Within MACE-MPA-0+D3(BJ) (machine-learned potential), ScSeF [No. 12] (remark: without LO-TO splitting) is found to have an ω_max(Γ) of 356 cm^-1.
Within DFT-r2SCAN, Al3Ga2PAs4 [No. 160] (remark: without LO-TO splitting) is found to have an ω_max(Γ) of 439 cm^-1.
CdLi2SiSe3Te [No. 8] was studied in PET-OMat-S (machine-learned potential) (remark: without LO-TO splitting), where its ω_max(Γ) equals 410 cm^-1.
Within MACE-MPA-0 (machine-learned potential), GaW2C [No. 194] (remark: without LO-TO splitting) is found to have an ω_max(Γ) of 385 cm^-1.
In3MgBa [No. 119] (+1% biaxial strain parallel to (001), zero out-of-plane strain) was studied in DFT-HSE06 (remark: without LO-TO splitting), where its ω_max(Γ) equals 186 cm^-1.
GaAl2Zn3Ir6 [No. 71] was studied in DFT-r2SCAN (remark: without LO-TO splitting), where its ω_max(Γ) equals 329 cm^-1.
Within SevenNet-l3i5 (machine-learned potential), Ti3NbSi4 [No. 6] (remark: without LO-TO splitting) is found to have an ω_max(Γ) of 442 cm^-1.
tetradymite-type Bi2Te2Se [R-3m] was studied in rVV10 (remark: without LO-TO splitting), where its ω_max(Γ) equals 142 cm^-1. When it is measured, the highest zone-centre phonon is 155 cm⁻¹ (at 10 K, by Raman scattering, on a single crystal).
Within DFT-PBEsol, VNb3Si2C2 [No. 156] (remark: without LO-TO splitting) is found to have an ω_max(Γ) of 641 cm^-1.
RhCsKRbH6 [No. 156] was studied in DFT-PBEsol (remark: without LO-TO splitting), where its ω_max(Γ) equals 1827 cm^-1.
Within DFT-r2SCAN, NiP2O6 [No. 12] (at the lattice parameters of NiV2O6) (remark: doubtful: it relaxed to a cell whose proportions differ from the given one's by over 8%; without LO-TO splitting) is found to have an ω_max(Γ) of 1251 cm^-1.
Within DFT-PBEsol, RhPt3 [No. 221] (external pressure of 2 GPa) (remark: without LO-TO splitting) is found to have an ω_max(Γ) of 215 cm^-1.
Within DFT-r2SCAN, La4Sc [R-3m] (at 0.5 GPa) (remark: without LO-TO splitting) is found to have an ω_max(Γ) of 149 cm^-1.
antiperovskite Mg3NBi was studied in DFT-PBEsol (remark: without LO-TO splitting), where its ω_max(Γ) equals 415 cm^-1.
CaF2-type Ga2Pt (-1% uniaxial strain parallel to [001]) was studied in DFT-PBEsol (remark: without LO-TO splitting), where its ω_max(Γ) equals 174 cm^-1.
Within MACE-MPA-0 (machine-learned potential), WVSi2C4 [No. 156] (remark: without LO-TO splitting) is found to have an ω_max(Γ) of 720 cm^-1.
SnZrHf [No. 129] was studied in MACE-MPA-0 (machine-learned potential) (remark: without LO-TO splitting), where its ω_max(Γ) equals 168 cm^-1.
NbTaMg4N6 [No. 8] (+1.6% biaxial strain parallel to (100)) was studied in DFT-r2SCAN (remark: without LO-TO splitting), where its ω_max(Γ) equals 844 cm^-1.
ScCu2GaO4 [P-3m1] (+0.75% biaxial strain in the (0001) plane) was studied in DFT-PBEsol (remark: without LO-TO splitting), where its ω_max(Γ) equals 743 cm^-1.
NiSiO3 [No. 148] (-1.5% uniaxial strain parallel to [0001]) was studied in DFT-r2SCAN (remark: without LO-TO splitting), where its ω_max(Γ) equals 799 cm^-1.
Within DFT-r2SCAN, LaSbS2F2 [No. 31] (+0.75% biaxial strain parallel to (001)) (remark: without LO-TO splitting) is found to have an ω_max(Γ) of 384 cm^-1.
SrMg2Sb2O8 [R-3] was studied in DFT-PBEsol (remark: without LO-TO splitting), where its ω_max(Γ) equals 768 cm^-1.
Within DFT-PBEsol, LuNaS2 [No. 166] (+3% biaxial strain parallel to (0001)) (remark: without LO-TO splitting) is found to have an ω_max(Γ) of 268 cm^-1.
sphalerite (ZnS) (strained +2.25% in shear between [110] and [001]) was studied in DFT-r2SCAN (remark: without LO-TO splitting), where its ω_max(Γ) equals 276 cm^-1. In experiments on unstrained ZnS (F-43m), the highest zone-centre phonon is 277 cm⁻¹ (Raman scattering at room temperature).
Within MACE-MPA-0 (machine-learned potential), GaTaTiC [No. 164] (at the lattice parameters of HfTaGaC) (remark: without LO-TO splitting) is found to have an ω_max(Γ) of 528 cm^-1.
Within HSE06+D3, Se5S3 [No. 1] (external pressure of 4 GPa) (remark: without LO-TO splitting) is found to have an ω_max(Γ) of 434 cm^-1.
GaTa [No. 63] was studied in PET-MAD-S 1.6 (machine-learned potential) (remark: without LO-TO splitting), where its ω_max(Γ) equals 283 cm^-1.
Within DFT-HSE06, ReO3-type WO3 (+1.2% biaxial strain parallel to (111)) (remark: without LO-TO splitting) is found to have an ω_max(Γ) of 571 cm^-1.
Within DFT-PBEsol, MgCaLi2Br4Cl2 [No. 1] (uniaxial [010] strain of +2%, laterally clamped) (remark: without LO-TO splitting) is found to have an ω_max(Γ) of 286 cm^-1.
InAlPBi [Pmc21] was studied in DFT-PBEsol (remark: without LO-TO splitting), where its ω_max(Γ) equals 370 cm^-1.
SnLa2SrO6 [No. 146] (at the lattice parameters of CaLa2SnO6) was studied in DFT-PBEsol (remark: without LO-TO splitting), where its ω_max(Γ) equals 643 cm^-1.
Zn3S2Te [P3m1] was studied in Stillinger-Weber (force field) (remark: without LO-TO splitting), where its ω_max(Γ) equals 445 cm^-1.